compound & symmetry & measured & method & remark & heat of formation [eV/atom] \\
\hline
CdMg2SO2 & Cm & - & HSE06 & doubtful: it includes the strain energy of another functional's geometry & -1.76 \\
TiVW2 & F-43m & - & HSE06 & - & 0.01 \\
AlGaV2O8 & Cm & - & r²SCAN+rVV10 & - & -2.62 \\
MgPbPAs & I212121 & - & LDA & - & -0.10 \\
HfMoB4 & Immm & - & BEEF-vdW & - & -0.68 \\
BaPdO3 & P63mc & - & PBEsol & - & -1.56 \\
Sr2Ca4TeSe5 & C2 & - & AM05 & doubtful: it includes the strain energy of another functional's geometry & -1.93 \\
Sc3CuGaAl2Ge2 & Amm2 & - & LDA & doubtful: it includes the strain energy of another functional's geometry & -0.70 \\
silver thioaluminate & R-3m & - & HSE06 & doubtful: it includes the strain energy of another functional's geometry & -0.83 \\
V2SSeTe2 & R3m & - & HSE06 & doubtful: it includes the strain energy of another functional's geometry & -0.68 \\
SrCu4In & F-43m & - & MS-PBEl & doubtful: it includes the strain energy of another functional's geometry & -0.05 \\
Sn2MgO2Cl2 & C2/m & - & rVV10 & - & -1.80 \\
Nb3WMo6 & Amm2 & - & PET-OMat-S (machine-learned potential) & - & -0.09 \\
CdBiSbF8 & Cm & - & r²SCAN+D3(BJ) & - & -2.50 \\
zincblende magnesium selenide & F-43m & MgSe (phase not stated): formation enthalpy -272.9 kJ/mol & LDA & - & -1.24 \\
Y2SiSe & R-3m & - & r²SCAN+D3(BJ)-ATM & - & -1.55 \\
Be3Zn3Se5Te & P3m1 & - & AM05 & doubtful: it includes the strain energy of another functional's geometry & -0.59 \\
potassium azide & R-3m & KN3 (I4/mcm): formation enthalpy -1.7 kJ/mol (298 K, tabulated standard enthalpy of formation) & BLYP+D3(BJ) & - & -0.44 \\
TaVN2 & P31m & - & r2SCAN & - & -1.24 \\
TaPt3 & Pm-3m & - & WC & - & -0.55 \\
BaRhO6I & P312 & - & MACE-MPA-0+D3(BJ) (machine-learned potential) & - & -1.44 \\
CaAuAs & P-6m2 & - & PBEsol & - & -0.85 \\
HfMoS3Te & P3m1 & - & PET-MAD-S 1.6 (machine-learned potential) & doubtful: it includes the strain energy of another functional's geometry & -1.09 \\
InSiO3 & P-31m & - & r²SCAN+D3(BJ)-ATM & - & -2.16 \\
CsK2Cu3As2 & R-3m & - & r²SCAN+rVV10 & - & -0.40 \\
Sc3GeSe2 & Immm & - & PET-OMAD-S (machine-learned potential) & - & -1.50 \\
Ba2MgS3 & P-3m1 & - & LDA & - & -1.90 \\
AgCuGa2Se4 & I-42m & - & PET-MAD-S 1.6+D3(BJ) (machine-learned potential) & - & -0.52 \\
RuPt2NiAl4 & Cmmm & - & r2SCAN & - & -0.89 \\
HgIn4P4Se & R3m & - & rMS-RPBEl & doubtful: it includes the strain energy of another functional's geometry & -0.20 \\
CsLiZnS2 & I-4m2 & - & PET-OMat-S (machine-learned potential) & - & -1.16 \\
Mg3In2 & P-3m1 & - & HSE06 & doubtful: it includes the strain energy of another functional's geometry & 0.01 \\